Calculated properties

When Hf3NbN (Pm-3m) is calculated with revTPSS, the cell volume per atom is 17 A^3/atom.

We ran optPBE-vdW on AgBiTe2 (R3m) and found that its cell volume per atom is 39 A^3/atom. Experiment gives AgBiTe2 (P-3m1) a volume of 29.89 Å³/atom (diffraction).

We ran SevenNet-l3i5 (machine-learned potential) on Mg2HgSSe2 (Cmc21) and found that its cell volume per atom is 27 A^3/atom.

We ran DFT-PBEsol on TiPt2Al4 (R-3m) and found that its cell volume per atom is 16 A^3/atom.